DFT results

DFT-PBEsol predicts that tetragonal ordered Sc0.6Ga0.4N (I4/mmm, tetragonal) has a calculated band gap of 0.3 eV.
DFT (LDA) gives orthorhombic S4TiW (Imma, orthorhombic) a calculated band gap of 0.0 eV.
HSE06@PBE gives a (010)-oriented orthorhombic stannous sulfide surface (Pnma, orthorhombic) (t_film = 6.0 Å) a calculated band gap of 1.1 eV. When bulk SnS (alpha-SnS, orthorhombic Pnma) is measured, the band gap is 1.05 eV.
DFT-PBE gives a (100)-oriented tetragonal ordered Sn0.5Ge0.5O2 surface (P-421m, tetragonal) (t_film = 9.2 Å) a calculated band gap of 1.7 eV.
TPSS gives monoclinic Hf2NbRe2Ta (C2/m, monoclinic) a calculated band gap of 0.0 eV.
DFT-HSE06 predicts that monoclinic ordered Sc0.8Ga0.2N (C2/m, monoclinic) has a calculated band gap of 1.3 eV.
GW (G₀W₀@PBE) gives tetragonal ordered Al0.5In0.5P (P-4m2, tetragonal) a calculated band gap of 2.1 eV. When Al0.5In0.5P (zincblende random alloy, F-43m) is measured, the smallest direct gap is 2.6 eV (film, low-temperature optical absorption).
PBE+D3(BJ) gives a nanosheet of rhombohedral BiSbSe2Te (R3m, rhombohedral) (1-layer slab) a calculated band gap of 0.9 eV. Experimentally, bulk BiSbSe2Te (alloy, R-3m) has a band gap of 0.26 eV (5 K, onset of infrared transmittance).